hcp ruthenium, +0.75% isotropic strain within the (0001) plane by GGA-PBEsol => average DOS within approximately ±0.2 eV of the Fermi level 0.775 states/eV per atom, mean carrier speed at the Fermi energy 6.899 10⁵ m/s, energy difference ΔE with respect to the unstrained lattice 2.773 meV/atom, average in-plane stress (tensile positive) 5.075 GPa
silica in P6_422, +3% [1-100] uniaxial strain by PET-OMat-S (machine-learned potential) => mean atomic volume 14.2 Å³/atom; vs lab value: unstrained SiO2 (P6222): volume = 13.23 Å³/atom (diffraction)
ordered SnSe0.25Te0.75 in P4/mmm, cell parameters taken from Pb4SeTe3 by GGA-PBEsol => mean nearest-neighbor separation 3.132 Å, mean distance d_avg of the 6 nearest atoms from the Sn site 3.184 Å
Ga1 Se8 W4 in F-43m by SevenNet-l3i5 (machine-learned potential) => E_f -0.44 eV/atom